Calculated properties

| formula | space group | case | lab value | method | computed energy gap [eV] |
|---|---|---|---|---|---|
| zinc-blende zirconium monocarbide | F-43m, No. 216 | - | - | GW (G0W0 from PBE) | 0.50 |
| In2Al2PAs3 | Cm, No. 8 | - | - | DFT-PBEsol | 0.82 |
| ilmenite-type LN | - | - | LiNbO3 (R3c): optical gap 3.85 eV (single crystal, congruent composition, absorption edge at 322 nm) | DFT-PBEsol | 3.92 |
| InAg7O4 | C2/m | +2.25% biaxial strain in the (001) plane, other dimensions held | - | DFT-PBE | 0.00 |
| Sc2PbS4 | Pnma, No. 62 | - | - | PBE0 | 3.19 |
| HfGeSi2O8 | Imm2, No. 44 | - | - | HSE06@PBE | 4.57 |
| wurtzite aluminium antimonide | P63mc, No. 186 | (11-20)-plane biaxial strain: +1% | unstrained AlSb (F-43m): band gap 1.6 eV (300 K) | DFT-PBEsol | 0.93 |
| CuAu-ordered In0.5Ga0.5P | - | - | In0.5Ga0.5P (alloy, F-43m): band gap 1.85 eV (direct) | DFT (LDA) | 0.94 |
| CdIn2S4 (cadmium thioindate) | Fmm2, No. 42 | - | CdIn2S4 (Fd-3m): band gap 2.2 eV (single crystal, 0 K, electrical measurements) | HSE06@PBE | 2.27 |
| ordered Mg0.5Zn0.5Cl2 | - | 2D sheet | - | hybrid DFT (HSE06) | 5.89 |
| CdI2-type cobalt dibromide | - | - | CoBr2 (P-3m1): band gap 3.0 eV (film, 1 layer, scanning tunnelling spectroscopy) | r2SCAN+rVV10 | 1.36 |
| InN (indium(III) nitride) | - | - | band gap 0.68 eV (300 K, direct) | PBE0 | 1.23 |
| YInAl2As4 | P4/mmm, No. 123 | - | - | LAK | 0.00 |
| AgCrSeTe | R3m | +3% biaxial strain in the (0001) plane | - | DFT-PBEsol | 0.00 |
| LaY2ScO6 | P3m1, No. 156 | - | - | GW (G0W0 from PBEsol) | 5.57 |
| ordered Hg0.8Zn0.2Se | R3m, No. 160 | (0001)-plane biaxial strain: -0.5% | - | DFT-PBEsol | 0.00 |